Simulation summary

## orthorhombic Au₃InSb₂ [Cmcm]
r²SCAN+rVV10 results
hyperbolic bandwidth: 0.00 eV
C* value in CIELAB colour space: 6
CIELAB lightness: 90
CIE a*: -1
colour coordinate b*: 6
lowest plasma energy Ep over electric-field directions: 4.77 eV

## orthorhombic ordered Ga₀.₅Al₀.₅PS₄ [P222]
r²SCAN+D4 results
volume: 26 Å^3/atom

## rhombohedral Tl₂BaMo₂O₈ [R3̄m]
r2SCAN results
calculated density: 6.15 g cm⁻³
energy relative to competing phases: 12 meV atom⁻¹
cohesive energy of the solid: 5.26 eV per atom

## cubic LiPb₃ [Pm3̄m]
r2SCAN results
magnetization M: 0.0 μB per atom

## KBH4 [P63mc]
r2SCAN results
k²_max (thickness-shear mode): 21.4 %

## tetragonal RbAg₇S₄ [P4/n]
r2SCAN results
remark: without LO-TO splitting
top zone-centre optical mode: 299 1/cm

## orthorhombic BaNiHfSe₃ [Cmcm]
r²SCAN+rVV10 results
magnetization M: 0.0 μB per atom

## Li2MgPt4Zn [P4/mmm]
r2SCAN results
electron-phonon resistivity at 300 K: 4 uOhm cm

## RaBe2S3 [Cmcm]
LDA results
attenuation length at a wavelength of 30.4 nm from time-dependent DFT: 181.0 nm
attenuation length at a wavelength of 58.4 nm from time-dependent DFT: 10.1 nm
TDDFT reflectance at 30.4 nm: 0.29 %
TDDFT reflectance at 58.4 nm: 18.3 %
optical penetration depth at 30.4 nm divided by that at 58.4 nm: 18.0

## Be7Al2S10 [C2]
r2SCAN results
volume: 16 Å^3/atom

## tetragonal PaCoRuSi₂ [I4̄m2]
phonons alone in PBEsol, at 300 K results
electron mean free path at 300 K: 5.2 nm

## triclinic Tc₂O₅F₄ [P1̄]
r²SCAN+rVV10 results
volume: 12 Å^3/atom
observed: Tc2O5F4 (P21/c): volume 14.42 Å³/atom (133 K, diffraction)